| compound | space group | system | method | remark | result | lab value |
|---|---|---|---|---|---|---|
| zinc-blende HgS | - | - | PBEsol | without LO-TO splitting | highest zone-center phonon frequency 176 cm⁻¹ | HgS (F-43m): highest zone-centre phonon 177 cm⁻¹ (film, optical spectra) |
| SnInAu$_{6}$ | Pmm2, #25 | at the lattice parameters of Cu$_{6}$InSn | PBE | - | mean distance to the nearest neighbour 2.661 Å; mean distance from the Au site to its 12 nearest neighbours 2.817 Å | - |
| AlGa$_{2}$As$_{2}$Sb | P3m1, #156 | - | LDA | - | shear modulus (Hill average) 38.51 GPa; Young's modulus (Hill average) 96.75 GPa; elastic constant C11 123.1 GPa; elastic constant C12 42.64 GPa; elastic constant C13 32.37 GPa; elastic constant C33 133.9 GPa | - |
| SnTiBa$_{2}$O$_{6}$ | Fm$\bar{3}$m, #225 | - | SevenNet-l3i5 (machine-learned potential) | - | volume 14 Å³ per atom | - |